Calculated properties

compound; space group; system; method; remark; result; lab value
AgCuSn; Amm2; -; SCAN+rVV10; -; "density of states within about 0.2 eV of the Fermi level 0.315 states/eV per atom; mean Fermi velocity 10.09 10⁵ m/s"; -
BaAgSb; P6₃/mmc; -; PBE0; doubtful: the step to a band edge, which was taken from another method's bands, may not hold here; theoretical smallest direct gap 1.790 eV; -
NbRuP; F4̄3m; -; PET-OMat-S+D3(BJ) (machine-learned potential); -; formation energy -0.5 eV/atom; -
L12-ordered Fe₃Pt; -; under biaxial strain of +3% in the (111) plane, other dimensions fixed; r2SCAN; -; "density of states within about 0.2 eV of the Fermi level 0.745 states/eV per atom; mean Fermi velocity 3.227 10⁵ m/s; spin polarisation near the Fermi level -74.47 %; largest spin moment on one atom 3.168 μB; energy relative to the unstrained cell 18.86 meV/atom; mean in-plane stress, positive in tension 7.826 GPa"; unstrained Fe3Pt (Pm-3m): ordered moment 2.7 μB (for Fe)
CaMgSbI; R3̄m; -; DD-RSH-CAM; -; theoretical band gap 2.7 eV; -
CsKAuBi; Ama2; -; GW (G0W0 from r²SCAN); -; theoretical band gap 1.6 eV; -
In₆AlP₅As₂; R3m; -; PBEsol; -; formation energy -0.2 eV/atom; -
Mo₃Ru₅; P6̄m2; -; r2SCAN; -; volume 14 Å³/atom; -